vacancy-ordered double perovskite cesium hexachlorotungstate(IV) / PBE / calculated density: 3.725 g/cm^3 / nearest-neighbor distance averaged over all atoms: 2.692 angstrom / lattice parameter along the a axis: 10.57 angstrom / avg. NN distance at the W site (6 neighbors): 2.390 angstrom [expt.: a = 10.27 Å (K2PtCl6 type, X-ray powder diffraction)]
Al₂InBP₄ [P3m1, trigonal] / LDA (remark: doubtful: the gap is so narrow that the bands may be crossed or inverted) / theoretical minimum direct band gap: 0.133 eV
Sr2ZrTiO6 [I4/m] / r²SCAN / theoretical minimum direct band gap: 3.199 eV
InScN₂ [R3̄m, rhombohedral], -4.5% uniaxial deformation along [0001] / PBEsol / E_strained − E_unstrained: 23.85 meV atom⁻¹ / uniaxial stress σ (positive in tension): -14.03 GPa
Cd₃Zn₂S₄Te [I4̄m2, tetragonal] / PBEsol / volume: 24.0 Å3/atom
zinc-blende boron phosphide / WC / theoretical minimum direct band gap: 3.397 eV [expt.: BP (F-43m): smallest direct gap = 4.25 eV (film, photo- and electroreflectance)]
TiHf₃O₈ [P4̄m2, tetragonal] / PBEsol (remark: without LO-TO splitting) / ω_max(Γ): 706 1/cm
IrRh3 [P-6m2] / PBE / theoretical VBM–CBM gap: 0.00 eV
BiLi₂SbO₆ [R3, rhombohedral], +0.8% equibiaxial strain in (0001) / PBEsol / m_e*: 0.44 m_e
CuZrSi₂ [P4/nmm, tetragonal] / PBEsol / enthalpy of formation: -0.62 eV atom⁻¹
Co₂Nb [Fd3̄m, cubic] / PBEsol / lowest q = 0 optical phonon frequency ν_opt (minus sign if imaginary): -78.74 1/cm
ReWTe₄ [P6̄m2, hexagonal], at 6 GPa / r²SCAN+rVV10 / lattice parameter along the a axis: 3.505 angstrom / unit cell dimension c: 13.12 angstrom / calculated density: 10.47 g/cm^3 / nearest-neighbor distance averaged over all atoms: 2.682 angstrom / shortest Te–X distance (X in the first shell): 2.658 angstrom / longest Te–X distance (X = first-shell neighbor): 2.706 angstrom
24R-zinc sulfide, uniaxial strain ∥ [0001]: +2%, transverse dimensions constant / CHGNet 0.3.0+D3(BJ) (machine-learned potential) / E_strained − E_unstrained: 3.214 meV atom⁻¹ / uniaxial stress σ (positive in tension): 2.430 GPa
LuYAl2O6 [Imm2], on the lattice of LaYAl2O6 / HSE06 / theoretical VBM–CBM gap: 5.91 eV
GaV₃Ta₃Ge [R3, rhombohedral] / PBEsol / density of states within about 0.2 eV of the Fermi energy: 1.501 states/eV per atom
TiPtNi2Si4 [Pm], on the lattice of HfPtNi2Si4 / PBEsol / density of states within about 0.2 eV of the Fermi energy: 0.474 states/eV per atom
α-cesium fluorosulfite, -3% equibiaxial strain in (001) / PBEsol / lattice parameter along the a axis: 8.600 angstrom / unit-cell parameter b: 6.129 angstrom / unit cell dimension c: 8.033 angstrom / calculated density: 3.388 g/cm^3 / nearest-neighbor distance averaged over all atoms: 1.845 angstrom / shortest F–X distance (X in the first shell): 1.752 angstrom [expt.: CsSO2F (Pnma): a = 7.91, b = 6.661, c = 7.989 Å (powder, on the paper's own axes)]
Zn₃MgO₄ [Pmn2₁, orthorhombic] / PBE / volume: 12.3 Å3/atom
boron sulfide [R3̄c, rhombohedral] / LDA / volume: 16.7 Å3/atom [expt.: B2S3 (P21/c): volume = 20.04 Å³/atom (diffraction)]
C38-type manganese aluminum germanide, uniaxial strain ∥ [001]: -3%, transverse dimensions constant / PBE / density of states within about 0.2 eV of the Fermi energy: 0.482 states/eV per atom / spin polarization P close to the Fermi level: -52.91 % / largest local spin magnetic moment μ_spin: 1.838 μ_B [expt.: unstrained MnAlGe (P4/nmm): ordered moment = 1.4 μB (powder, for Mn, neutron diffraction)]
barium aluminum tantalate [Fm3̄m, cubic] / PBEsol / volume: 12.6 Å3/atom
Bi₂Ag₃SbO₆ [P3̄m1, trigonal] / SevenNet-l3i5 (machine-learned potential) / enthalpy of formation: -0.62 eV atom⁻¹
SnSi5C6 [P3m1], +0.8% uniaxial strain along [0001] / MACE-MPA-0+D3(BJ) (machine-learned potential) / E_strained − E_unstrained: 0.982 meV atom⁻¹ / uniaxial stress σ (positive in tension): 3.478 GPa
wurtzite aluminum nitride, at 3 GPa / HSEsol / theoretical VBM–CBM gap: 5.47 eV [expt.: AlN (wurtzite, P63mc) at ambient pressure: band gap = 5.9 eV (300 K)]